Calculated properties

1. alpha-NaFeO2-type SrHfN2(11-20) surface, 8.2 Å film: HSE06@PBE electron affinity (EA) 1.77 eV
2. monoclinic Ni2Cu3 in C2/m, No. 12: PW91 density of states within about 0.2 eV of the Fermi energy 0.784 states/eV per atom, max. atomic spin moment m_s 0.000 μ_B
3. trigonal CdZn2Te3(11-20) surface in P3m1, No. 156, 4.5 Å film: DFT (PBE) calculated minimum direct band gap 2.151 eV
4. hexagonal ScV2N2Br(11-20) surface in P-6m2, No. 187, 6.2 Å film: DFT (PBE) WF 3.55 eV
5. palmierite-type Ba3Nb2O8 in R-3m: SevenNet-l3i5+D3(BJ) (machine-learned potential) volume 17.7 A^3/atom [measured: volume = 17.29 Å³/atom (diffraction)]
6. tetragonal TiRuNiAl(110) surface in P4mm, No. 99, 6.5 Å film: DFT (PBE) WF 4.56 eV
7. MoNi3 in Pmmn: DFT (PBE) lattice parameter a 4.237 Å, lattice parameter b 5.030 Å, lattice constant c 4.464 Å, density ρ 9.498 g/cm3, mean distance to the closest neighbouring atom 2.508 Å, closest atom–atom distance 2.501 Å [measured: a = 5.06 Å (oP8, on the paper's own axes)]
8. RuO2, (100) film, about 9 Å thick, with Se for the outermost O: DFT-LDA density of states within about 0.2 eV of the Fermi energy 0.623 states/eV per atom
9. SnPt2Se6 in C2/m: PBE+D3(BJ) lattice parameter a 11.43 Å, lattice parameter b 3.765 Å, lattice constant c 10.26 Å, density ρ 7.962 g/cm3, mean distance to the closest neighbouring atom 2.538 Å, conventional unit-cell parameter β 111.9 deg
10. trigonal Ge2SbGaTe5 in P3m1, No. 156: DFT (PBEsol) (remark: doubtful: it includes the strain energy of another functional's geometry) E_form -0.11 eV per atom
11. monoclinic MnFe2Ni3(001) surface in P2/m, No. 10, 6.1 Å film: DFT (PBEsol) total magnetic moment per atom 1.71 μ_B/atom
12. romarchite (tin(II) oxide), 2D sheet, 3 layers: PBE+D3(BJ) ionization potential (IP) 4.28 eV [measured: SnO (P4/nmm): ionisation energy = 4.65 eV (film, p-type, measured in air, photoelectron spectroscopy in air)]
13. hexagonal La2SSe2(11-20) surface in P-6m2, No. 187, 4.6 Å film: DFT (PBE) electron affinity (EA) 3.46 eV
14. orthorhombic Cs2PdHgI3Cl3 in Fmm2, No. 42: DFT (PBE) density ρ 4.477 g/cm3, mean distance to the closest neighbouring atom 2.779 Å, lattice parameter a 11.21 Å, lattice parameter b 12.03 Å, lattice constant c 11.67 Å, average distance from Cl to the nearest atom 2.356 Å
15. orthorhombic Ti3Ta2Si3 in Ama2, No. 40: PET-OMAD-S (machine-learned potential) G_Hill 71.84 GPa, isotropic Young's modulus in the Voigt–Reuss–Hill (VRH) scheme 187.5 GPa, Hill-averaged Poisson ratio 0.305
16. tetragonal ordered In0.2Ga0.8N in I-4, No. 82, Se on the N site (next to 4 Ga), 1 in 15: r2SCAN meta-GGA lattice parameter a 7.408 Å, lattice constant c 4.704 Å, average of the 4 shortest interatomic distances from the doping site 2.381 Å, change in average atomic volume 5.994 %
17. ordered Mg0.5Zn0.5O, thin (11-20)-oriented layer, about 8 Å thick ({110} on the underlying cubic axes), with Hg for the outermost Zn: DFT (PBEsol) electron affinity (EA) 3.28 eV
18. RhGe (rhodium monogermanide), thin (001)-oriented layer, about 10 Å thick, with As for the outermost Ge: DFT (PBE) WF 4.89 eV
19. trigonal Ca2PbF6 in P-3m1, No. 164: DFT (PBE) (remark: without LO-TO splitting) highest Γ-point phonon frequency 374 1/cm
20. SnHf2SiO8 in Imm2: HSE06 hybrid DFT calculated widest gap in the density of states around E_F 4.277 eV, calculated energy separation between the highest filled and lowest empty states 4.277 eV
21. hexagonal WMoSe2Te2 in P-6m2, No. 187, neutral vacancy on the W sublattice, 24-atom cell, from the pure elements: PET-OMat-S (machine-learned potential) (remark: doubtful: it includes the strain energy of another functional's geometry) E_form 3.97 eV
22. LaY3Al4O12 in Im-3m: DFT (PBEsol) density ρ 5.798 g/cm3, mean distance to the closest neighbouring atom 1.999 Å, lattice parameter a 7.393 Å, mean interatomic distance between lanthanum and its 12 nearest neighbouring atoms 2.640 Å, mean interatomic distance between yttrium and its 12 nearest neighbouring atoms 2.605 Å
23. normal spinel dimagnesium titanate, Cl on the O site, 12.5% Cl: DFT (PBEsol) lattice parameter a 8.617 Å, average distance from the dopant site to its nearest neighbor 2.420 Å, change in average atomic volume 8.726 %
24. rhombohedral MgAu2PbSn2 in R3m, No. 160, Ge on the Sn site (3-fold site), 7.14% Ge: DFT-LDA density of states within about 0.4 eV of the Fermi energy 0.389 states/eV per atom
25. α-trisilicon tetranitride, neutral vacancy on the Si sublattice (site 2 of 2), 28-atom cell, N-rich: DFT-LDA (remark: doubtful: it includes the strain energy of another functional's geometry) E_form 8.51 eV
26. Fe2AsPTe6, 2D sheet: DFT (PBE) (remark: doubtful: the cell and its end members may not have kept one structure) E_mix (reference: FePTe3 and FeAsTe3 sheets of the same type) 2.307 meV/atom
27. Ga2CO in P3m1, (11-20) surface, 8.3 Å film: DFT (PBE) (remark: doubtful) density of states within about 0.2 eV of the Fermi energy 0.113 states/eV per atom
28. tetragonal RuCo5Al6 in P4/mmm, No. 123: r²SCAN+rVV10 density of states within about 0.4 eV of the Fermi energy 0.324 states/eV per atom
29. monoclinic Al12As9SbP2 in Pm, No. 6: DFT (PBE) harmonic mean of the directional hole effective masses 0.259 mₑ, energy relative to the composition-weighted average of Al4As3Sb and Al4As3P in their Pmm2 forms 4.046 meV/atom
30. orthorhombic InGa3N2As2 in Fmm2, No. 42: PET-OMat-S (machine-learned potential) E_form -0.07 eV per atom
31. cubic EuS (europium monosulfide) in Fm-3m, No. 225, (001) surface plane, 8.6 Å film: DFT (PBEsol) surface energy γ 0.59 J/m^2
32. triclinic Sn4S3O5 in P1, No. 1: DFT (PBE) mean interatomic distance between sulfur and its 3 nearest neighbouring atoms 2.545 Å